ScInO3 (scandium indium oxide) in P6_3/mmc, No. 194 by MACE-MPA-0+D3(BJ) (machine-learned potential) → enthalpy of formation -2.63 eV per atom
CaMgS2 (calcium magnesium sulfide) in P4/mmm, No. 123 by r2SCAN → enthalpy of formation -1.99 eV per atom
Sn2Ge2Se3Te in P4/mmm, No. 123 by LDA → enthalpy of formation -0.21 eV per atom
InAl2As2Sb in Cm, No. 8 by PBE → enthalpy of formation -0.30 eV per atom
MoTi3NbN5 (molybdenum titanium niobium nitride) in I4mm, No. 107 by rev-vdW-DF2 (remark: doubtful: it includes the strain energy of another functional's geometry) → enthalpy of formation -1.45 eV per atom
CsMnF5 (cesium manganese fluoride) in Pmc2_1, No. 26 by PBE+U → enthalpy of formation -2.79 eV per atom
Ni3Cu5 intermetallic in Cm, No. 8 by PBEsol → enthalpy of formation 0.02 eV per atom
LaYAu2Bi4 intermetallic in P4mm, No. 99 by PET-OMat-S (machine-learned potential) → enthalpy of formation -0.57 eV per atom
Ti2Rh5Co2Al5 intermetallic in P4mm, No. 99 by PBEsol → enthalpy of formation -0.87 eV per atom
TiSnSi2O8 in Immm by PBEsol (remark: doubtful: it includes the strain energy of another functional's geometry) → enthalpy of formation -2.47 eV per atom
ScAgGe (scandium silver germanide) in P-62m, No. 189 by PBEsol → enthalpy of formation -0.64 eV per atom
VAl3O6 in R3 by r2SCAN (remark: doubtful: it includes the strain energy of another functional's geometry) → enthalpy of formation -3.15 eV per atom
BAl3AsSb3 in R3m, No. 160 by r2SCAN+D3(BJ) (remark: doubtful: it includes the strain energy of another functional's geometry) → enthalpy of formation -0.03 eV per atom
ScPb2NbO6 in Pmm2 by r2SCAN → enthalpy of formation -2.55 eV per atom
GaAlAsSb in P3m1, No. 156 by LAK → enthalpy of formation -0.32 eV per atom
LaFeAl2O6 (lanthanum iron aluminum oxide) in Fm-3m, No. 225 by r2SCAN (remark: not the ground state) → enthalpy of formation -2.73 eV per atom
NiAuIn2 intermetallic in P2/m, No. 10 by r2SCAN (remark: doubtful: it includes the strain energy of another functional's geometry) → enthalpy of formation -0.21 eV per atom
Hf3IrSi4 (hafnium iridium silicide) in Pm, No. 6 by r2SCAN+rVV10 (remark: doubtful: it includes the strain energy of another functional's geometry) → enthalpy of formation -0.65 eV per atom
HfSiO4 (hafnium silicate) in Cmmm, No. 65 by r2SCAN → enthalpy of formation -3.22 eV per atom [experiment: HfSiO4 (I41/amd): formation enthalpy -2050 kJ/mol (powder, 298 K, drop solution calorimetry)]
ScBi2FeO6 (scandium bismuth iron oxide) in R3, No. 146 by r2SCAN (remark: doubtful: it includes the strain energy of another functional's geometry) → enthalpy of formation -2.04 eV per atom
Cu3NbSe3S in R3m, No. 160 by revPBE → enthalpy of formation -0.54 eV per atom
NbAs (niobium arsenide) in Fm-3m, No. 225 by PBE (remark: doubtful: differences from other cells or methods may come from unequal k-meshes, smearings or other settings) → enthalpy of formation -0.22 eV per atom
Ge2OS in P-4m2 by rev-vdW-DF2 → enthalpy of formation -0.39 eV per atom
Y6ScInN8 in P2/m by PET-MAD-S 1.6 (machine-learned potential) → enthalpy of formation -1.76 eV per atom
LaSiGeNbO8 in I-4m2, No. 119 by SevenNet-l3i5 (machine-learned potential) → enthalpy of formation -2.49 eV per atom
Si4CGe3 in Amm2 by MACE-MPA-0 (machine-learned potential) → enthalpy of formation 0.23 eV per atom
Cr3Pb intermetallic in Pm-3n, No. 223 by MACE-MPA-0 (machine-learned potential) → enthalpy of formation 0.65 eV per atom
GaP (gallium phosphide) in P-6m2, No. 187 by PET-MAD-S 1.6 (machine-learned potential) → enthalpy of formation 0.14 eV per atom [experiment: GaP (zincblende, F-43m): formation enthalpy -102.5 kJ/mol (300 K)]
Sr3LaSi8 (strontium lanthanum silicide) in R32, No. 155 by SevenNet-0 (machine-learned potential) → enthalpy of formation -0.42 eV per atom
BaSrTi2O6 (BST50) in R3m, No. 160 by PBEsol → enthalpy of formation -3.27 eV per atom
MoC2 (molybdenum carbide) in P6_222, No. 180 by PBE (remark: doubtful: it includes the strain energy of another functional's geometry) → enthalpy of formation 1.20 eV per atom
Ag2Co7Sn2Bi intermetallic in P3m1, No. 156 by PBE → enthalpy of formation 0.28 eV per atom